Computed values

Calculations on the (100) surface of B4 Mn2 Mo1 (Immm) (film 4.5 angstroms in thickness) with r2SCAN yield a magnetic moment per atom of 0.74 μ_B/atom.
With r2SCAN, we obtain for Va_In⁰ in In1 Li1 Ni1 Zr1 (F4̄3m) (supercell size: 32 atoms) a total magnetic moment per cell of 1.074 μB and a maximum local spin moment of 0.123 μB.
With HSE12, we obtain for TiPd4Al3 (R-3m) a calculated energy band gap of 0.00 eV.
With r2SCAN, we obtain for Va_Al⁰ (site 3 of 5) in ordered Ga₀.₁₂₅Al₀.₈₇₅N (Amm2) (48-atom supercell, referenced to the pure elements) a ΔE_f of 8.46 eV.
Calculations on Cd_In in In1 O1 Sr3 (Pm3̄m) (sublattice concentration 1/8) with PBEsol (remark: doubtful) yield a ΔE_sub of 0.67 eV.
Calculations on Cu3 Ge4 La2 Pd1 (P4̄m2) with HSE06 yield a density of states within about 0.4 eV of the Fermi energy of 0.335 states/eV per atom.
With TPSSh, we obtain for strontium orthostannate (Cmce) a calculated largest energy gap near the Fermi level of 4.131 eV and a calculated electronic gap between occupied and empty levels of 4.131 eV. As measured, Sr2SnO4 (Cmce) has an optical gap of 4.6 eV (roughly, at an unstated temperature, by optical absorption).
Calculations on the (100) surface of Ag1 Ge1 In1 O4 (I4̄) (film 10.8 angstroms in thickness) with PBEsol yield a valence band maximum below the vacuum level of 7.03 eV.
Calculations on Mg_Rh⁰ in In3 Mg3 Ni1 Rh2 (P6̄2m) (27-atom supercell, referenced to the pure elements) with r2SCAN yield a ΔE_f of 1.10 eV.
With PBEsol, we obtain for Mg3 Pt7 (C2/m) an E_form of -0.60 eV/atom.
Calculations on the (010) surface of Ge1 In1 Te3 (P2₁/m) (film 8.5 angstroms in thickness) with HSE06 (remark: doubtful: it includes the strain energy of another functional's geometry) yield a surface energy of 0.21 J m⁻².
Calculations on the (110) surface of Al5 Co1 Mn4 (P4/mmm) (film 3.9 angstroms in thickness) with PBEsol+DMFT yield a long-time d-shell moment in the paramagnet (maximum over sites) of 3.489 μB and a maximum short-time (τ = 0) d-shell moment of 3.628 μB.
Calculations on Ag1 Au6 Ba2 Zn1 (C2/m) with HSE06 (remark: doubtful: it includes the strain energy of another functional's geometry) yield an E_form of -0.41 eV/atom.
Calculations on a neutral Rh vacancy in MgZr2Rh (P4mm) (32-atom cell) with r2SCAN yield a density of states within about 0.4 eV of the Fermi energy of 0.592 states/eV per atom.
With BEEF-vdW, we obtain for Au3 Cu1 La4 (Pmm2) a density of states within about 0.4 eV of the Fermi energy of 0.993 states/eV per atom.
Calculations on the (100) surface of Ag2 Pd5 Sc1 (I4/mmm) (film 6.0 angstroms in thickness) with r2SCAN (remark: doubtful) yield a density of states within about 0.2 eV of the Fermi energy of 0.422 states/eV per atom.
With HSE06, we obtain for the (010) surface of Cd3 S3 Se1 Zn1 (Cm) (film 4.1 angstroms in thickness) a surface energy of 0.27 J m⁻².
With PBEsol, we obtain for Rb2PdBr2ClI (Amm2) a conduction-band effective mass of 0.80 mₑ.
Calculations on Pb3 S4 Zn1 (Pm3̄m) with r2SCAN yield a mean atomic volume of 24.4 Å³ per atom.
With WC, we obtain for the (110) surface of Y2ScZn (P4mm) (4.8 Å film) a density of states within about 0.2 eV of the Fermi energy of 1.308 states/eV per atom.
With PBEsol+DMFT, we obtain for paramontroseite vanadium dioxide (Pnma) a long-time d-shell moment in the paramagnet (maximum over sites) of 0.703 μB and a maximum short-time (τ = 0) d-shell moment of 1.586 μB.
With PBEsol, we obtain for Sb_Te (site 2 of 2) in ordered PbSe₀.₅Te₀.₅ (Imma) (dopant: Sb, 12.5%) (remark: doubtful) a total magnetic moment per cell of 0.139 μB and a maximum local spin moment of 0.021 μB.
With TPSS, we obtain for Sr2TaNbN2O4 (I4) (remark: doubtful: the pseudopotential, basis or grid may have caused an error) a mean atomic volume of 13.5 Å³ per atom.
Calculations on Ni5Ge (Cmmm) with r2SCAN yield a magnetic moment per atom of 0.35 μ_B/atom.
Calculations on As_Se (next to 2 Mg and 2 Zn) in Mg3 S4 Se2 Zn3 (Cm) (sublattice concentration 1/6) with HSE06 yield an a-axis lattice constant of 14.81 Å, a b of 3.942 Å, a c of 9.546 Å, an average distance from the dopant site to its 4 nearest neighbors of 2.536 Å and a ΔV_atom/V_atom of 0.192 %.
Calculations on the (11-20) surface of LiNbO2 (R3m) (5.8 Å film) with PBEsol yield a surface energy of 2.42 J m⁻².
Calculations on As3 S2 Sb1 Sc6 (P1̄) with MS1 yield a density of states within about 0.4 eV of the Fermi energy of 0.311 states/eV per atom.
With PBEsol, we obtain for Nb_W (site 1 of 2) in O8 W3 (P2/c) (sublattice concentration 1/12) a ΔE_sub of -2.19 eV.
Calculations on S_Se (site 1 of 3) in Hg4 Se3 Te3 Zn2 (Pm) (sublattice concentration 1/6) with SCAN+rVV10 yield a calculated electronic gap between occupied and empty levels of 0.000 eV.
With HSE03, we obtain for Sr_Nb in niobium subcarbide (P3̄m1) (sublattice concentration 1/18) a density of states within about 0.4 eV of the Fermi energy of 0.416 states/eV per atom.
With r2SCAN, we obtain for Al12 Nb1 Zr3 (P4mm) a density of states within about 0.4 eV of the Fermi energy of 0.288 states/eV per atom.
Calculations on Lu substituting for Sc in YScIn2N4 (C2/m) (1 in 4) with vdW-DF-cx (remark: doubtful: it includes the strain energy of another functional's geometry) yield a ΔE_sub of 0.12 eV.